{"compound": "CoVSi", "space_group": "I-4m2", "system": "Nb_V, under -1% of biaxial strain in the (001) plane (on the ordered crystal's own axes), 1 in 8", "method": "PBEsol", "calculated widest band gap in the vicinity of the Fermi level [eV]": 0.458, "calculated HOMO-LUMO gap [eV]": 0.458}
{"compound": "BiSbTe3", "system": "neutral Bi_Sb in a sheet, 20-atom cell", "method": "PBE", "remark": "doubtful", "calculated widest band gap in the vicinity of the Fermi level [eV]": 0.825}
{"compound": "MoSnSrO6", "space_group": "P312", "system": "neutral Sn_i, 27-atom cell", "method": "PBE", "calculated widest band gap in the vicinity of the Fermi level [eV]": 1.271, "calculated HOMO-LUMO gap [eV]": 0.106}
{"compound": "erniggliite (Tl2As2SnS6)", "method": "HSE06@PBE", "calculated widest band gap in the vicinity of the Fermi level [eV]": 1.647, "calculated HOMO-LUMO gap [eV]": 1.647, "expt.": "band gap = 1.68 eV (powder, diffuse reflectance)"}
{"compound": "GeBiSbTe4", "space_group": "R3m", "system": "neutral Bi_Sb, 28-atom cell", "method": "rVV10", "calculated widest band gap in the vicinity of the Fermi level [eV]": 0.327, "calculated HOMO-LUMO gap [eV]": 0.327, "expt.": "undoped GeBiSbTe4 (trigonal, R-3m): band gap = 0.2 eV"}
{"compound": "Zn6S5Se", "space_group": "P3m1", "system": "neutral V_S (site 3 of 5), 36-atom cell", "method": "PBE", "calculated widest band gap in the vicinity of the Fermi level [eV]": 1.722, "calculated HOMO-LUMO gap [eV]": 1.722}
{"compound": "LiSiNO", "space_group": "Pca21", "method": "PBE+U", "calculated widest band gap in the vicinity of the Fermi level [eV]": 5.406, "calculated HOMO-LUMO gap [eV]": 5.406}
{"compound": "antiperovskite Na3OCl", "method": "mBJ", "calculated widest band gap in the vicinity of the Fermi level [eV]": 5.046, "calculated HOMO-LUMO gap [eV]": 5.046}
{"compound": "SnGeSeTe", "space_group": "R3m", "system": "neutral H_i, 28-atom cell", "method": "TPSS", "calculated widest band gap in the vicinity of the Fermi level [eV]": 0.413, "calculated HOMO-LUMO gap [eV]": 0.000}
{"compound": "InScSi2O7", "space_group": "C2", "system": "neutral Sc_i, 33-atom cell", "method": "HSE06+D3(BJ)", "calculated widest band gap in the vicinity of the Fermi level [eV]": 2.889, "calculated HOMO-LUMO gap [eV]": 1.669, "net magnetic moment of the simulation cell (spin only) [μ_B]": 1, "largest atomic spin magnetic moment [μ_B]": 0.273}
{"compound": "Al3ScO6", "space_group": "R3", "system": "Ca_Sc, 1 in 4", "method": "HSE06", "calculated widest band gap in the vicinity of the Fermi level [eV]": 6.410, "calculated HOMO-LUMO gap [eV]": 0.000, "net magnetic moment of the simulation cell (spin only) [μ_B]": 1, "largest atomic spin magnetic moment [μ_B]": 0.146}
{"compound": "Tl4GeSnF12", "space_group": "P-3m1", "system": "neutral V_F (next to 1 Sn), 36-atom cell", "method": "HSE06@PBE", "calculated widest band gap in the vicinity of the Fermi level [eV]": 1.542, "calculated HOMO-LUMO gap [eV]": 1.435, "net magnetic moment of the simulation cell (spin only) [μ_B]": 1, "largest atomic spin magnetic moment [μ_B]": 0.260}